Simulation summary

- orthorhombic AsNbO4 in Pna21, orthorhombic: SevenNet-0 (machine-learned potential) cell volume per atom 14.1 Å3/atom
- rhombohedral Ag2Mg2CO in R3m, rhombohedral, substitutional nitrogen impurity at the carbon site, biaxially strained by -0.8% in the ordered crystal's own (0001) plane, 1 out of 4: PET-OMAD-S (machine-learned potential) substitutional energy -2.84 eV
- niobium: GGA-PBE bulk modulus K 170 GPa [experimental value: bulk modulus = 170 GPa (bcc)]
- hexagonal titanium monosulfide (10-10) surface in P63/mmc, hexagonal, 13.8 Å slab: LDA theoretical energy gap 0.00 eV
- orthorhombic Ti2PtNiSi2 in Pmn21, orthorhombic, substitutional palladium impurity at the platinum site, substitution level 1/4: GGA-PBEsol (remark: doubtful: the average over energy may be far from the value at the Fermi level itself, and can even change the other way) electronic DOS in a window of about ±0.4 eV centered on the Fermi energy 0.481 states/eV per atom
- defect chalcopyrite CdGa2Se4 in I-4: PET-OMAD-S (machine-learned potential) G_VRH 19.90 GPa, Hill Young's modulus E_H 50.29 GPa, elastic stiffness constant C11 52.00 GPa, elastic stiffness constant C12 22.46 GPa, elastic stiffness constant C13 29.43 GPa, elastic stiffness constant C33 53.02 GPa
- monoclinic HfZrNbTe6 in Cm, monoclinic, atomically thin sheet, 1-layer: PBE+D3(BJ) formation energy from the elements -0.53 eV/atom
- tetragonal Al2GaN3 in I4/mmm, tetragonal, substitutional carbon impurity at the nitrogen site (next to 2 Al and 4 Ga), substitution level 1/15: HSEsol theoretical maximum bandgap in the neighbourhood of the Fermi energy 3.104 eV, theoretical gap between the highest occupied and lowest unoccupied levels 0.000 eV [experimental value: Al2GaN3 (alloy, P63mc): band gap = 4.87 eV (film, optical transmittance and reflectance)]
- C40 tantalum disilicide, substitutional gallium impurity at the silicon site, Ga doping level: 16.7%: r²SCAN electronic DOS in a window of about ±0.4 eV centered on the Fermi energy 0.234 states/eV per atom
- hexagonal NbMoS4 in P-6m2, hexagonal, neutral vacant sulfur site (next to 3 Nb), vs. pure elements, 24 atoms/cell: PBE+D3(BJ) E_form 2.81 eV
- rhombohedral CdSiN2 in R3m, rhombohedral: r2SCAN+rVV10 theoretical gap between the highest occupied and lowest unoccupied levels 0.000 eV
- rhombohedral InAlO3 in R32, rhombohedral, neutral vacant aluminum site, 40 atoms/cell: GGA-PBEsol theoretical maximum bandgap in the neighbourhood of the Fermi energy 2.401 eV, theoretical gap between the highest occupied and lowest unoccupied levels 0.000 eV
- rhombohedral InGaAl2O6 in R3, rhombohedral, neutral vacant indium site, 40 atoms/cell: GGA-PBE net spin magnetic moment per cell 2.998 μ_B, maximum local spin moment 0.419 μ_B
- tungstenite (tungsten disulfide) in P63/mmc, hexagonal, atomically thin sheet, 3-layer slab: vdW-DF2 energy of cleavage 0.33 J/m^2
- rutile tin dioxide (1 0 0) surface, 11.9 Å slab: HSE06@PBE theoretical E_g^dir 3.143 eV [experimental value: bulk SnO2 (P42/mnm): band gap = 3.6 eV (bulk)]
- orthorhombic BaSrZr2O6 in Imm2, orthorhombic: LDA theoretical energy gap 3.47 eV
- Cu2O in Pn-3m, neutral O interstitial, 24-atom cell: GGA-PBEsol greatest distance moved by any host atom 0.405 Å
- rhombohedral CuFe (11-20) surface in R-3m, rhombohedral, 8.7 Å slab: GGA-PBEsol magnetic moment 1.35 μB/atom
- monoclinic MgCd4ZnTe6 in Cm, monoclinic, substitutional antimony impurity at the cadmium site (site 4 of 4), substitution level 1/12: revPBE (remark: doubtful: it includes the strain energy of another functional's geometry) substitutional energy 2.01 eV
- tetragonal Fe2Ni (1 1 0) surface in I4/mmm, tetragonal, 5.3 Å slab: PET-OMat-S (machine-learned potential) surface formation energy 2.48 J/m^2
- monoclinic ordered Sn0.0625Si0.25Ge0.6875 in Pm, monoclinic: LDA cell volume per atom 21.8 Å3/atom
- Hf2Pd, (100) surface slab, film thickness ~8 Å: GGA-PBEsol theoretical energy gap 0.00 eV
- rhombohedral PbCdSSe in R3m, rhombohedral: BLYP (remark: doubtful) effective mass of electrons 0.17 mₑ
- trigonal CsInI2 (10-10) surface in P-3m1, trigonal, 17.9 Å slab: HSE06@PBE ionisation energy 5.63 eV
- trigonal GaAlPSb (11-20) surface in P3m1, trigonal, 6.1 Å slab: PET-OMat-S (machine-learned potential) surface formation energy 0.45 J/m^2
- 3R-tantalum disulfide: rSCAN electronic DOS in a window of about ±0.2 eV centered on the Fermi energy 0.707 states/eV per atom, Fermi-surface average of v_F 2.839 10⁵ m/s
- nickel monosilicide, (001) surface slab, roughly 14 Å in thickness, outermost Ni sites occupied by Pd: GGA-PBEsol mean nearest-neighbour (NN) spacing 2.274 Å, geometric thickness (center to center of the outermost atoms) 12.83 Å, nearest-neighbour distance from a substitution site to the rest of the slab 2.403 Å
- monoclinic BiSb3Te6 in Cm, monoclinic, atomically thin sheet, 1-layer: PBE+D3(BJ) ionisation energy 4.30 eV
- orthorhombic PdPb4 (1 1 0) surface in Ccce, orthorhombic, 8.8 Å slab: GGA-PBEsol electron work function 3.90 eV
- α2-trititanium aluminide, neutral interstitial hydrogen atom, 24 atoms/cell: GGA-PBEsol greatest distance moved by any host atom 0.024 Å
- rhombohedral Cd2Zn3S4Se in R3m, rhombohedral, neutral interstitial selenium, 40 atoms/cell: GGA-PBE greatest distance moved by any host atom 1.255 Å
- orthorhombic NbCo2SbS2 in Pmn21, orthorhombic: GGA-PBEsol theoretical gap between the highest occupied and lowest unoccupied levels 0.111 eV